DFT results

NbTa3 intermetallic (Immm, no. 71), pressurized to 8 GPa by LDA => mean atomic volume 16.6 Å³ per atom
Fr2AsIBr4 (I4mm, no. 107) by PBEsol => mean atomic volume 41.3 Å³ per atom
Sc3Cu2Sn3 intermetallic (P-62m, no. 189) by GAM => mean atomic volume 20.3 Å³ per atom
K2Ag2ThS4 (C2/m) by HSE06 => mean atomic volume 25.5 Å³ per atom
TaCo3Zn2 (P4/mmm) by PBEsol => mean atomic volume 12.2 Å³ per atom
Y3PtAl3Si2 (yttrium platinum aluminum silicide) (P-62m, no. 189) by SG4 => mean atomic volume 18.9 Å³ per atom
BaInAl3 intermetallic (F222, no. 22) by PET-OMat-S (machine-learned potential) => mean atomic volume 25.5 Å³ per atom
M'-type LuTaO4, biaxially strained by +2.4% in the (100) plane by PET-OMat-S (machine-learned potential) => mean atomic volume 12.9 Å³ per atom; vs experiment: unstrained LuTaO4 (P2/c): volume 11.92 Å³/atom (diffraction)
Ca2LaNbO6 (calcium lanthanum niobium oxide) (C2/m, no. 12) by SevenNet-0 (machine-learned potential) => mean atomic volume 14.7 Å³ per atom
In4AsSb3 (Pmm2, no. 25), biaxially strained by +1% in the (001) plane by HSE06 => mean atomic volume 33.6 Å³ per atom
Zr2VAl3 intermetallic (R-3m, no. 166), uniaxial strain ε = +1.2% along [0001] by r2SCAN => mean atomic volume 17.8 Å³ per atom
AgAuCd2Ga2Te6 (P1, no. 1) by SOGGA => mean atomic volume 30.8 Å³ per atom